Simulation summary

When Ti₂N₂O in Cmc2₁, No. 36 is calculated with PBEsol, the theoretical band-gap energy is 2.05 eV.
We ran PBEsol on the (010) face of TiSi in Cmmm, No. 65 (12.6 Å thick film) and found that its theoretical band-gap energy is 0.00 eV. Measurements on bulk TiSi (Pnma) find a band gap of 0 eV (metallic, no gap).
We ran rSCAN on Ni₃Ag in Pm3̄m, No. 221 and found that its theoretical band-gap energy is 0.00 eV.
We ran HSE06@PBE on CdCl₂ in R3̄m, No. 166 and found that its theoretical band-gap energy is 4.77 eV. In the lab, CdCl2 (R-3m) shows a band gap of 6.4 eV (single crystal, near-normal-incidence reflectance).
We ran vdW-DF on the (110) face of NaCl-type MgSe (7.8 Å thick film) and found that its theoretical band-gap energy is 1.32 eV. Experiment gives bulk MgSe (zincblende, F-43m) a band gap of 4.0 eV.
We ran PBEsol on the (001) surface of Al2Cu in C2/m (13.5 Å film) and found that its theoretical band-gap energy is 0.00 eV. In experiments on bulk Al2Cu (Al2Cu type, I4/mcm), the band gap is 0 eV (a metal, no gap).
We ran HSE06+D3(BJ) on the (111) face of antifluorite Mg₂Ge (14.7 Å thick film) and found that its theoretical band-gap energy is 0.85 eV. In experiments on bulk Mg2Ge (Fm-3m), the band gap is 0.57 eV (optical indirect gap).
We ran revPBE on the (112̄0) face of AlTaCSi in R3m, No. 160 (4.6 Å thick film) and found that its theoretical band-gap energy is 0.00 eV.